1. Be2(BO3)F (space group R32): GW (G0W0@r2SCAN) computed electronic band gap 10.10 eV
2. GeI3F (space group R3m): DFT-HSE06 computed electronic band gap 2.63 eV
3. Cu3In3Te4I4 (space group P-4): DFT-HSE06 computed electronic band gap 1.52 eV
4. SrGa2S4 (space group Cccm): DFT-HSE06 computed electronic band gap 3.86 eV [lab value: SrGa2S4 (orthorhombic, Fddd): band gap = 4.4 eV]
5. K2S2 (space group Immm): r2SCAN+rVV10 computed electronic band gap 1.83 eV
6. CaBiS2I (space group C2/m): an optimally tuned hybrid with spin-orbit coupling computed electronic band gap 2.45 eV
7. CsIn3SnAs2 (space group Imm2), non-spin-polarized: DFT-r2SCAN computed electronic band gap 0.00 eV
8. Sc2Te3 (space group Immm): r2SCAN+rVV10 computed electronic band gap 0.24 eV
9. Rb2PdI6 (space group I4/mmm): DFT-HSE06 computed electronic band gap 0.82 eV
10. AgScO (space group P4/nmm): DFT-r2SCAN computed electronic band gap 0.00 eV
11. Ca3SbH(BH4)2 (space group P21): DFT-HSE06 computed electronic band gap 2.71 eV
12. YZnAsO (space group R-3m): DFT-HSE06 computed electronic band gap 1.48 eV [lab value: YZnAsO (P4/nmm): band gap = 1.9 eV (optical)]
13. Tl2MoO4 (space group C2): DFT-HSE06 computed electronic band gap 4.13 eV
14. TlAuHfTe3 (space group P21/m): DFT-r2SCAN computed electronic band gap 0.52 eV
15. PbSn2S3 (space group I4/mmm): r2SCAN+rVV10 computed electronic band gap 0.00 eV
16. B8 BeTe: r2SCAN+rVV10 computed electronic band gap 0.00 eV [lab value: BeTe (F-43m): band gap = 2.8 eV (indirect)]
17. LaAu2In2 (space group I4/mmm): DFT-PBEsol computed electronic band gap 0.00 eV
18. Ge23Si4 (space group Fd-3m): DFT-HSE06 computed electronic band gap 1.02 eV
19. Na2BaSbH (space group P4/mmm): r2SCAN+rVV10 computed electronic band gap 0.17 eV
20. In6WO12 (space group R-3): evGW0 computed electronic band gap 3.89 eV
21. wurtzite CdSe (space group P63mc): DFT-HSE06 computed electronic band gap 1.58 eV [lab value: band gap = 1.74 eV (α, 298 K)]
22. NbNi6Al (space group P63/mmc): DFT-r2SCAN computed electronic band gap 0.00 eV
23. Ba2ZrTiO6 (space group Amm2): DFT-HSE06 computed electronic band gap 4.33 eV [lab value: Ba2ZrTiO6 (alloy, Pm-3m): band gap = 3.3 eV (diffuse reflectance)]
24. TiWB2 (space group Amm2): DFT-r2SCAN computed electronic band gap 0.00 eV